{"formula": "BaCuNiF7", "sg": "C2, #5", "xc": "r²SCAN+U", "compression modulus [GPa]": 70}
{"formula": "9R elemental sodium", "xc": "DFT (r2SCAN)", "interband ε_2 averaged over 800–2500 nm": 0.17}
{"formula": "AgPt(SO4)2", "sg": "C2/m, #12", "xc": "DFT (r2SCAN)", "net magnetic moment μ [μB/atom]": 0.00}
{"formula": "In5S5Cl", "sg": "P21/m, #11", "xc": "DFT (r2SCAN)", "elastic stiffness C11 [GPa]": 71.5, "elastic stiffness C12 [GPa]": 23.0, "elastic stiffness C13 [GPa]": 23.1, "elastic stiffness C22 [GPa]": 82.4, "elastic stiffness C23 [GPa]": 28.4, "elastic stiffness C33 [GPa]": 47.0}
{"formula": "TbCuSb2", "sg": "P4/nmm", "xc": "DFT (r2SCAN)", "volume [A^3/atom]": 22.8, "measured": "volume = 22.33 Å³/atom (diffraction)"}
{"formula": "SrIrAl2", "sg": "R3m", "xc": "DFT (r2SCAN)", "E_f [eV atom⁻¹]": -0.68}
{"formula": "C2H4F7OSb", "sg": "P21/c, #14", "case": "121Sb nuclear gamma resonance (NGR) spectrum", "xc": "r²SCAN+rVV10", "Sb isomer shift δ (vs. InSb) [mm/s]": 9.95, "Sb quadrupole coupling constant [mm/s]": 0.76, "zz component of the Sb electric-field-gradient tensor in its principal axis system [×10²¹ V/m²]": -1.74, "Sb quadrupolar asymmetry parameter η_Q": 0.29}
{"formula": "Rb2LiPuCl6", "sg": "Fm-3m, #225", "xc": "r²SCAN+U", "mean atoms-in-molecules (AIM) charge on Rb [e]": 0.90, "mean atoms-in-molecules (AIM) charge on Li [e]": 0.92, "mean atoms-in-molecules (AIM) charge on Pu [e]": 2.03, "mean atoms-in-molecules (AIM) charge on Cl [e]": -0.79}
{"formula": "Pt4CuGa", "sg": "C2/m, #12", "xc": "DFT (r2SCAN)", "hyperbolic bandwidth [eV]": 0.00, "interband ε_2 averaged over 800–2500 nm": 33}
{"formula": "CsNd2Ag3Te5", "sg": "Cmcm, #63", "xc": "r²SCAN+rVV10", "elastic stiffness C11 [GPa]": 71.7, "elastic stiffness C12 [GPa]": 32.1, "elastic stiffness C13 [GPa]": 16.2, "elastic stiffness C22 [GPa]": 52.2, "elastic stiffness C23 [GPa]": 20.6, "elastic stiffness C33 [GPa]": 69.4}
{"formula": "Sc8RhCu2", "sg": "C2/m, #12", "xc": "DFT (r2SCAN)", "elastic stiffness C46 [GPa]": 0.2}
{"formula": "MgPd6Ag2", "sg": "P42/mnm", "xc": "DFT (r2SCAN)", "interband ε_2 averaged over 800–2500 nm": 40}
{"formula": "ZrWIr6", "sg": "P-6m2, #187", "xc": "DFT (r2SCAN)", "absorptive part of the interband relative permittivity at 3 eV": 29, "absorptive part of the interband relative permittivity at 5 eV": 17}
{"formula": "K3NaPu2O6", "sg": "C2/c, #15", "xc": "r²SCAN+U", "abs(m_spin) on Pu (SOC) [μB]": 3.45, "spin contribution to the total magnetic moment with SOC [μB per formula unit]": 7.71}
{"formula": "Ba2Pd6GaB", "sg": "R-3m, #166", "xc": "DFT (r2SCAN)", "volume-normalized absorption cross section of a small nanosphere in water (400–700 nm) [μm²/μm³]": 19, "volume-normalized absorption cross section of a small nanosphere in water (700–1350 nm) [μm²/μm³]": 7.2}
{"formula": "ordered K0.375Na0.625Cl", "sg": "R-3m, #166", "xc": "r²SCAN+rVV10", "conduction-band effective mass [mₑ]": 0.43}
{"formula": "Cu4ZnSn", "sg": "F-43m, #216", "xc": "DFT (r2SCAN)", "unscreened plasma frequency [eV]": 5.75, "Fermi velocity v_F (rms) [×10⁵ m/s]": 9.15, "ρλ [×10⁻¹⁶ Ω m²]": 14.5}
{"formula": "TlCu(SO4)2", "sg": "P-3, #147", "xc": "r²SCAN+U", "net magnetic moment μ [μB/atom]": 0.17}
{"formula": "CsKFeCl4", "sg": "P21, #4", "xc": "r²SCAN+U+rVV10", "volume [A^3/atom]": 29.8}
{"formula": "Na2CuPS4", "sg": "I-4, #82", "xc": "DFT (r2SCAN)", "energy above hull (E_hull) [meV/atom]": 24, "crystal binding energy relative to isolated atoms [eV atom⁻¹]": 3.46, "D_calc [g/cm³]": 2.67}
{"formula": "Cu2HfTe2S", "sg": "C2/m", "xc": "DFT (r2SCAN)", "magnitude of the S quadrupole coupling constant [MHz]": 7.44, "highest S NQR frequency [MHz]": 3.76}
{"formula": "Sr5OS4", "sg": "I4, #79", "xc": "r²SCAN+rVV10", "volume [A^3/atom]": 25.3}
{"formula": "Ca5Zn4Al", "sg": "P4/mmm", "xc": "DFT (r2SCAN)", "number of 3d electrons per zinc atom in filled states": 10, "E_F-referenced center of mass of the occupied Zn 3d partial DOS [eV]": -7.14, "number of 3p electrons per aluminum atom in filled states": 3.0, "E_F-referenced center of mass of the occupied Al 3p partial DOS [eV]": -1.44}
{"formula": "LaAuOS", "sg": "P21", "xc": "DFT (r2SCAN)", "electron effective mass along the b axis [mₑ]": 0.87, "electron effective mass along a [mₑ]": 1.2, "electron effective mass perpendicular to the ab plane [mₑ]": 26}